B6P (R-3m): theory against experiment

### Formation energy
| source | value | notes |
|---|---|---|
| experiment | -129.7 kJ/mol, or -0.19204 eV/atom | formation enthalpy, 298 K, from white phosphorus; uncertainty up to 25 kcal/mol; assumed Debye temperature used, vapour equilibrium |
| the RPA on formation and cohesion (on PBEsol's orbitals) | -0.33 eV/atom | calculated |
| HSE | -0.326 eV/atom | calculated |
| HSE06+D3 | -0.331 eV/atom | calculated |
| r²SCANh | -0.333 eV/atom | calculated |
| RPBE | -0.29 eV/atom | calculated |
| r²SCAN+rVV10 | -0.326 eV/atom | calculated |
| PET-MAD-S 1.6+D3(BJ) (machine-learned potential) | -0.338 eV/atom | calculated |
| r²SCAN | -0.326 eV/atom | calculated |
| GGA-PBEsol | -0.29 eV/atom | calculated |
| LAK | -0.346 eV/atom | calculated |
| LDA | -0.305 eV/atom | calculated |
| GGA-PBE | -0.296 eV/atom | calculated |
| PBE0 | -0.328 eV/atom | calculated |
| r²SCAN0 | -0.344 eV/atom | calculated |

### Density
| source | value | notes |
|---|---|---|
| experiment | 2.599 g/cm³ | boron carbide type, 300 K, pycnometric |
| experiment | 2.6 g/cm³ | crystal or theoretical maximum density |
| experiment | 2.597 g/cm³ | boron carbide type, 300 K, X-ray |
| r²SCAN | 2.61 g/cm³ | calculated |
| r²SCAN+rVV10 | 2.61 g/cm³ | calculated |
| GGA-PBEsol | 2.622 g/cm³ | calculated |
| GGA-PBE | 2.59 g/cm³ | calculated |
| HSE | 2.63 g/cm³ | calculated |
| HSE06+D3 | 2.68 g/cm³ | calculated |

### Shear modulus
| source | value | notes |
|---|---|---|
| experiment | 205 GPa | polycrystal, derived from nanoindentation modulus and X-ray bulk modulus |
| r²SCAN | 203 GPa | calculated |
| r²SCAN+rVV10 | 203 GPa | calculated |
| GGA-PBE | 190 GPa | calculated |

### Debye temperature
| source | value | notes |
|---|---|---|
| experiment | 1160 K | boron carbide type, from elastic constants, sound velocities |
| revPBE+D3 | 1379 K | calculated |
| GGA-PBE | 1357 K | calculated |
| rev-vdW-DF2 | 1355 K | calculated |
| GGA-PBEsol | 1353 K | calculated |
| vdW-DF-cx | 1347 K | calculated |
| SCAN | 1413 K | calculated |
| PBE0 | 1406 K | calculated |
| revTPSS | 1363 K | calculated |
| r²SCAN+D3 | 1406 K | calculated |
| r²SCAN+rVV10 | 1399 K | calculated |
| HSE | 1404 K | calculated |
| r²SCAN | 1400 K | calculated |
| LDA | 1370 K | calculated |
| HSE06+D3 | 1416 K | calculated |

### Poisson's ratio
| source | value | notes |
|---|---|---|
| experiment | 0.11 | polycrystal, derived from nanoindentation modulus and X-ray bulk modulus |
| r²SCAN | 0.13 | calculated |

### Lattice constant c
| source | value | notes |
|---|---|---|
| experiment | 11.85 Å | boron carbide type, 300 K, X-ray diffraction |
| experiment | 11.861 Å | rhombohedral, ceramic, hexagonal setting, powder X-ray diffraction |
| experiment | 11.859 Å | powder X-ray diffraction |
| experiment | 11.84 Å | rhombohedral |
| LDA | 11.7 Å | calculated |
| rev-vdW-DF2 | 11.82 Å | calculated |
| HSE06+D3 | 11.7 Å | calculated |
| optB86b-vdW | 11.84 Å | calculated |
| r²SCANh | 11.81 Å | calculated |
| r²SCAN | 11.83 Å | calculated |
| GGA-PBE | 11.85 Å | calculated |
| B3LYP | 11.86 Å | calculated |
| PBE0 | 11.79 Å | calculated |
| vdW-DF3-opt2 | 11.81 Å | calculated |
| r²SCAN+D3 | 11.78 Å | calculated |
| HSE | 11.78 Å | calculated |
| GGA-PBEsol | 11.79 Å | calculated |
| HSEsol | 11.75 Å | calculated |

### Lattice thermal conductivity at 300 K
| source | value | notes |
|---|---|---|
| experiment | 0.38 W/(cm K), or 38 W/(m K) | thermal conductivity, polycrystal, 298 K, impure oligocrystalline sample |
| Boltzmann equation in the hybrid HSE06, by the Boltzmann equation in HSE06 | 221.3 W/(m K) | calculated |
| PET-OMAD-S (machine-learned potential) | 141.8 W/(m K) | calculated |
| PET-MAD-S 1.6 (machine-learned potential) | 136.7 W/(m K) | calculated |
| GGA-PBEsol | 195.2 W/(m K) | calculated |
| Boltzmann equation in r²SCAN | 202.4 W/(m K) | calculated |
| PET-OMat-S+D3(BJ) (machine-learned potential) | 205.2 W/(m K) | calculated |
| PET-OMat-S (machine-learned potential) | 177 W/(m K) | calculated |
| r²SCAN | 200 W/(m K) | calculated |

### Band gap
| source | value | notes |
|---|---|---|
| experiment | 3.4 eV | rhombohedral, 298 K, indirect |
| LDA | 2.44 eV | calculated |
| evGW0, on the r²SCAN structure | 3.44 eV | calculated |
| LDA+SOC | 2.43 eV | calculated |
| r²SCAN+D4 | 2.68 eV | calculated |
| G₀W₀@r²SCAN | 3.36 eV | calculated |
| vdW-DF3-opt2 | 2.45 eV | calculated |
| G₀W₀@HSE06, on the r²SCAN structure | 3.51 eV | calculated |
| TASK, on the r²SCAN structure | 2.85 eV | calculated |
| GGA-PBE | 2.48 eV | calculated |
| GGA-PBEsol | 2.39 eV | calculated |
| r²SCAN | 2.67 eV | calculated |
| GW (G₀W₀@r²SCAN) | 3.36 eV | calculated |
| PBE0, on the r²SCAN structure | 3.90 eV | calculated |
| PBE0 | 3.96 eV | calculated |

### C33
| source | value | notes |
|---|---|---|
| experiment | 360 GPa | - |
| r²SCAN | 427 GPa | calculated |

### Lattice constant a
| source | value | notes |
|---|---|---|
| experiment | 5.992 Å | rhombohedral, ceramic, hexagonal setting, powder X-ray diffraction |
| experiment | 5.984 Å | rhombohedral, hexagonal axes |
| experiment | 5.989 Å | powder X-ray diffraction |
| experiment | 5.99 Å | rhombohedral |
| PBE+D3 | 5.954 Å | calculated |
| r²SCAN+D3 | 5.962 Å | calculated |
| PBE0 | 5.965 Å | calculated |
| r²SCAN+D4 | 5.965 Å | calculated |
| GGA-PBE | 5.993 Å | calculated |
| BEEF-vdW | 5.993 Å | calculated |
| MS2 | 5.959 Å | calculated |
| HSEsol | 5.95 Å | calculated |
| rev-vdW-DF2 | 5.987 Å | calculated |
| GGA-PBEsol | 5.971 Å | calculated |
| RPBE | 6.026 Å | calculated |
| r²SCAN0 | 5.96 Å | calculated |
| vdW-DF3-opt2 | 5.981 Å | calculated |
| r²SCAN | 5.978 Å | calculated |